Computed values

Within PBEsol, rhombohedral ordered GaP0.5As0.5 [#160] is found to have a calculated energy gap of 0.95 eV. In the lab, GaP0.5As0.5 (alloy, F-43m) shows a band gap of 2.0 eV (300 K).
monoclinic ordered Sn0.25Si0.75O2 [#5] (under 6 GPa pressure) was studied in LDA, where its hole conductivity effective mass (directional harmonic mean) equals 2.014 m_e.
trigonal Mn2PBr [#156] was studied in HSE06, where its highest spin moment of any atom equals 4.037 Bohr magnetons.
monoclinic CrCsP2Se7 [#5] (ε_[100] = +1%, uniaxial) was studied in PBEsol, where its highest spin moment of any atom equals 3.286 Bohr magnetons.
trigonal AlGa3In2Sb6 [#156] was studied in PBEsol, where its enthalpy of formation equals -0.07 eV/atom.
orthorhombic CuSnCd2O4 [#25] was studied in MACE-MPA-0 (machine-learned potential), where its enthalpy of formation equals -1.01 eV/atom.
Within PBEsol, CdSnO3 [R32] (-3% biaxial strain in the (0001) plane) is found to have a unit-cell edge length a of 5.400 angstrom, a unit-cell parameter c of 14.86 angstrom, a D_calc of 7.412 g/cm^3, a mean nearest-neighbour distance of 2.092 angstrom, a shortest center-to-vertex distance in the Cd coordination polyhedron of 2.156 angstrom and a largest Cd–ligand distance in the first coordination shell of 2.406 angstrom. As measured, unstrained CdSnO3 (perovskite type, Pnma) has a density of 7.615 g/cm³ (X-ray cell volume).
Within PET-OMAD-S+D3(BJ) (machine-learned potential), rhombohedral ordered Sc0.6In0.4N [#166] (ε_[0001] = +2%, uniaxial) is found to have an energy relative to the unstrained structure of 4.712 meV per atom and a σ_uniaxial (tensile > 0) of 6.668 GPa.